First-principles data

* defect chalcopyrite cadmium gallium telluride [#82]: PBE volume per atom 34 Å³ per atom; vs lab value: volume = 31.32 Å³/atom (diffraction)
* RaVHO2 [#12]: r²SCAN+U+rVV10 volume per atom 14 Å³ per atom
* FeS2O6F2 [#1]: r²SCAN+U volume per atom 13 Å³ per atom
* Li2Cr3RuO8 [#160]: r2SCAN volume per atom 10 Å³ per atom
* EuIr2As2 [I4/mmm]: PBE volume per atom 20 Å³ per atom
* Cu7O8 [#10]: r2SCAN volume per atom 12 Å³ per atom
* NaCaBe2F7 [#2]: r²SCAN0 volume per atom 11 Å³ per atom
* PdSn2 [#142]: r2SCAN volume per atom 22 Å³ per atom; vs lab value: volume = 21.37 Å³/atom (diffraction)
* Mn2SiN3 [#9]: r2SCAN volume per atom 11 Å³ per atom
* Li5Sc2Nb2C3 [#164]: r2SCAN volume per atom 17 Å³ per atom
* Cu5Te2 [#166]: rev-vdW-DF2 volume per atom 17 Å³ per atom
* EuSO3 [#11]: r²SCAN+rVV10 volume per atom 14 Å³ per atom
* BiNi3O6 [#63]: r²SCAN+rVV10 volume per atom 12 Å³ per atom
* ZnAl7 [#225]: r2SCAN volume per atom 16 Å³ per atom
* lithium hexafluoroaluminate (Li3AlF6) [#146]: r2SCAN volume per atom 9 Å³ per atom
* Sb2AsBr2 [C2/m]: r²SCAN+rVV10 volume per atom 32 Å³ per atom